Computed values

- wurtzite-derived Mg2SbN3: r²SCAN refractive indices for light polarised (along a) 2.196, refractive indices for light polarised (along b) 2.202, refractive indices for light polarised (along c) 2.300
- Ge1 Se2 Sr1 in Pmc2_1, #26: r2SCAN and r2SCAN+rVV10 refractive indices for light polarised (along a) 3.566, refractive indices for light polarised (along b) 2.950, refractive indices for light polarised (along c) 2.744
- NbN2F5 in Imm2: r2SCAN and r2SCAN+rVV10 refractive indices for light polarised (along a) 1.477, refractive indices for light polarised (along b) 1.431, refractive indices for light polarised (along c) 1.418
- ordered CdSe0.25S0.75 in R3m, #160: r2SCAN and r2SCAN+rVV10 refractive indices for light polarised (across c) 2.403, refractive indices for light polarised (along c) 2.394; vs experiment: CdSe0.25S0.75 (alloy, P63mc): refractive index = 2.32 (film, transmission)
- Al1 Se1 in P-6m2, #187: r2SCAN and r2SCAN+rVV10 refractive indices for light polarised (across c) 2.538, refractive indices for light polarised (along c) 2.224
- C2 La1 Na1 O6 in Pmc2_1, #26: r²SCAN refractive indices for light polarised (along a) 1.755, refractive indices for light polarised (along b) 1.737, refractive indices for light polarised (along c) 1.623
- Bi14Mo5O36 in C2: r²SCAN refractive indices for light polarised (at θ = 44° from z and φ = 180° from x) 2.307, refractive indices for light polarised (along b) 2.308, refractive indices for light polarised (at θ = 46° from z and φ = 0° from x) 2.320
- CuGa5S8 in P-42m: r²SCAN refractive indices for light polarised (across c) 2.459, refractive indices for light polarised (along c) 2.523
- B2 Ba1 O7 Sc2 in R32, #155: r²SCAN refractive indices for light polarised (across c) 1.626, refractive indices for light polarised (along c) 1.619
- O4 Rh1 Sb1 in I4_1md, #109: r²SCAN refractive indices for light polarised (across c) 2.515, refractive indices for light polarised (along c) 2.735
- Zn2SnGeN4 in I-4: r²SCAN refractive indices for light polarised (across c) 2.532, refractive indices for light polarised (along c) 2.551
- Ge1 Mg1 O4 Zn1 in P4_122, #91: r²SCAN refractive indices for light polarised (across c) 1.884, refractive indices for light polarised (along c) 1.884
- O2 Si1 in P6_322, #182: r²SCAN refractive indices for light polarised (across c) 1.444, refractive indices for light polarised (along c) 1.448; vs experiment: O2 Si1 (quartz, P3121): refractive index = 1.55 (single crystal, in the basal plane, visible); O2 Si1 (α, P3121): refractive index = 1.544 (along c, n_infinity, electronic long-wavelength limit)
- Cu1 Ga1 S1 Se1 in Cc, #9: r²SCAN refractive indices for light polarised (at θ = 45° from z and φ = 180° from x) 2.867, refractive indices for light polarised (along b) 2.887, refractive indices for light polarised (at θ = 45° from z and φ = 0° from x) 2.911
- ScSbO3 in R3m: r²SCAN refractive indices for light polarised (across c) 2.127, refractive indices for light polarised (along c) 2.009
- O9 P3 Sb1 in Cc, #9: r²SCAN refractive indices for light polarised (along b) 1.619, refractive indices for light polarised (at θ = 1° from z and φ = 0° from x) 1.639, refractive indices for light polarised (along a) 1.681